DFT results

formula  space group  system  theory  remark  polycrystalline transverse sound velocity [km/s]  Debye characteristic temperature from elastic data [K]  expt.
hexagonal Fe3Mn2Ge  No. 194  -  PBEsol  -  3.263  475.3  -
triclinic VNbCaO6  No. 2  ordered P-1 structure with 67% unlike-atom pairs  MACE-MPA-0 (machine-learned potential)  -  3.462  480.8  -
tetragonal AlTl2Mn5  No. 139  -  PBEsol  not the ground state  2.247  307.5  -
monoclinic Cr2PbO5  No. 11  -  r2SCAN  not the ground state  2.581  362.1  -
monoclinic YLaRb2Te4  No. 10  -  r2SCAN  -  1.873  181.7  -
tetragonal LiBSe2  No. 122  -  PBEsol  -  2.565  328.3  -
orthorhombic CuY  No. 63  -  r2SCAN  -  1.651  199.8  CuY (Pnma): Debye temperature = 260 K (calorimetric, calorimetry 2-80 K)
orthorhombic MoP2 (molybdenum diphosphide)  No. 36  -  r2SCAN  -  4.786  641.4  -
tetragonal CoAu2MgC  No. 123  fixed MgRh2CoC cell  PBEsol  -  2.259  331.2  -
orthorhombic GaZnCu2Te4  No. 39  -  MACE-MPA-0 (machine-learned potential)  -  1.774  194.4  -
triclinic CaSrBa2S4  No. 2  -  PET-OMat-S+D3(BJ) (machine-learned potential)  -  2.783  300.3  -
monoclinic HgPbBaO2Cl2  No. 8  fixed BaPbHgO2Br2 cell  PBEsol  -  1.243  142.4  -
CuGa2Te4  Aem2  -  MACE-MPA-0 (machine-learned potential)  -  1.572  167.2  -
SrGeF  R-3m  -  r2SCAN  -  2.844  341.0  -
MgCdZn2Se2S2  Cm  -  HSE06  -  2.297  267.3  -
MgZrRuRh  P-42m  -  PBEsol  -  2.969  393.7  -
hexagonal Lu2MgB6  No. 194  -  MACE-MPA-0 (machine-learned potential)  -  4.463  665.8  -
orthorhombic ZnCa2Te3  No. 71  -  PBEsol  -  1.568  172.1  -
La2MnPd3P4  P-4m2  -  r2SCAN  not the ground state  2.589  328.1  -
monoclinic AlB3N4  No. 8  -  GFN1-xTB (tight binding)  doubtful: it relaxed to a cell whose proportions differ from the given one's by over 8%  4.895  770.8  -
orthorhombic ZrLi2Rb2S4  No. 21  -  PBEsol  -  1.913  213.0  -
monoclinic Cu2NiTi  No. 11  -  r2SCAN  -  2.464  357.5  -
tetragonal Co4Fe3Si  No. 139  -  MACE-MPA-0 (machine-learned potential)  -  3.576  529.4  -
kagome iron monogermanide  -  -  PBEsol  -  3.252  450.7  FeGe (cubic B20, P213): Debye temperature = 390 K (single crystal, calorimetric, low-temperature specific heat)